Simulation summary

CuMnTe2 (P4/mmm)
functional: PBE
remark: doubtful: it includes the strain energy of another functional's geometry
formation energy: 0.01 eV/atom

Co3Fe (Pm-3m)
functional: PBEsol
remark: without LO-TO splitting
highest zone-center phonon frequency: 309 cm-1

In2AlP3 (P3m1)
functional: r²SCAN+rVV10
lowest optical phonon at the zone centre (negative if imaginary): 50.72 cm⁻¹

rock-salt TiN (Fm-3m)
functional: PBE
bulk modulus: 279 GPa
lab value: bulk modulus = 318 GPa (rock-salt)

Ge3SSeTe (Cm), +2.4% uniaxial strain along [001], other dimensions held
functional: HSE06@PBE
calculated smallest direct gap: 0.408 eV

Si3Sb4 (P63/m)
functional: PBEsol
volume: 31.4 Å³/atom

AgNaClBr (R3m)
functional: PBE
elastic constant C13: 21.64 GPa
elastic constant C33: 37.68 GPa
elastic constant C44: 4.67 GPa

cubic TiSrO3 (Pm-3m), ε_biax = +2% in the (001) plane, all other strains zero
functional: rigid-ion Morse (force field)
energy relative to the unstrained cell: 10.69 meV/atom
mean in-plane stress, positive in tension: 6.712 GPa

ScYN2 (P4/mmm)
functional: PBE
remark: doubtful: so small a gap may close between the k-points
calculated band gap: 0.02 eV

GeCSi6 (R3), ε_biax = -3% in the (0001) plane, all other strains zero
functional: GFN1-xTB (tight binding)
density of states within about 0.2 eV of the Fermi level: 0.238 states/eV per atom
energy relative to the unstrained cell: 20.14 meV/atom
mean in-plane stress, positive in tension: -6.546 GPa

RhIrO4 (Cmmm), +1.6% uniaxial strain along [001]
functional: PBEsol
volume: 10.4 Å³/atom

ilmenite-type MgSnO3 (R-3), +1.5% uniaxial strain along [0001]
functional: PBEsol
energy relative to the unstrained cell: 1.401 meV/atom
uniaxial stress, positive in tension: 2.924 GPa

AlGa2As3 (I-4m2)
functional: PBEsol+D3(BJ)
volume: 22.4 Å³/atom

Bi2MnTe4, sheet, strained +3% along both in-plane axes
functional: PBEsol
largest spin moment on one atom: 4.385 μB

rock-salt ScSb (Fm-3m), keeping the ScBi lattice
functional: PBE
density of states at the Fermi level: 0.177 states/eV per atom
mean Fermi velocity: 6.086 10⁵ m/s

SnSi2O6 (C2), under uniaxial strain of +1.5% in the [100] direction
functional: rigid-ion Morse (force field)
lowest optical phonon at the zone centre (negative if imaginary): 91.02 cm⁻¹

NbPtS4 (P2/m)
functional: r²SCAN+D3(BJ)
density of states within about 0.2 eV of the Fermi level: 0.571 states/eV per atom

Li2AuTi (P4/mmm)
functional: PET-OMat-S (machine-learned potential)
volume: 16.0 Å³/atom

InAgAu4La2 (R-3m)
functional: MACE-MPA-0 (machine-learned potential)
remark: doubtful: it relaxed to a cell whose proportions differ from the given one's by over 8%
shear modulus (Hill average): 5.26 GPa
Young's modulus (Hill average): 15.36 GPa
elastic constant C11: 77.04 GPa
elastic constant C12: 60.27 GPa
elastic constant C13: 59.95 GPa
elastic constant C33: 79.62 GPa

NbRu2HfO8 (P2/m)
functional: PBEsol
remark: doubtful
spin polarisation near the Fermi level: -10.99 %
largest spin moment on one atom: 0.221 μB

ordered Sn0.25Ge0.75S0.25Se0.75 (Pmm2), under uniaxial strain of -0.75% in the [001] direction
functional: PBEsol
longest distance from Se to its first shell of neighbours: 3.056 Å

AgIn2Sn2 (I4mm)
functional: SevenNet-0 (machine-learned potential)
formation energy: 0.00 eV/atom

Fe3Li2TeO8 (P63mc), ε_biax = +4.5% in the (0001) plane, all other strains zero
functional: PBEsol
density of states within about 0.4 eV of the Fermi level: 0.470 states/eV per atom
spin polarisation near the Fermi level: -47.29 %
largest spin moment on one atom: 3.815 μB

CuO (P42/mmc)
functional: HSE06
calculated band gap: 0.00 eV

low quartz (SiO2), ε_biax = +1% in the (0001) plane, all other strains zero
functional: LDA
mean electron effective mass: 0.50 m_e
lab value: SiO2 (amorphous): electron mass = 0.5 m_e (film, tunnelling effective mass, thermally grown thin oxide, Fowler-Nordheim tunnelling)

Pb2OS (R-3m)
functional: WC
formation energy: -0.85 eV/atom

SnTi2Ba3O9 (Cmm2), under uniaxial strain of -1.2% in the [010] direction
functional: RPBE
volume: 14.3 Å³/atom

PbIn6Au2 (P-3m1)
functional: PBEsol
formation energy: -0.12 eV/atom

ordered Hf0.75Ti0.25N (Pm-3m), (111)-plane biaxial strain: +2%
functional: r2SCAN
density of states within about 0.2 eV of the Fermi level: 0.371 states/eV per atom
energy relative to the unstrained cell: 12.90 meV/atom
mean in-plane stress, positive in tension: 9.702 GPa

MoSeTe (R3m)
functional: rev-vdW-DF2
bulk modulus: 45 GPa

zinc-blende ZnS (F-43m), under uniaxial strain of -2.4% in the [110] direction
functional: PBE
volume: 20.0 Å³/atom
lab value: unstrained ZnS (F-43m): volume = 20.51 Å³/atom (diffraction)

Mo2WS6 (Cm), under uniaxial strain of -1.5% in the [010] direction
functional: HSE06@PBE
calculated band gap: 1.32 eV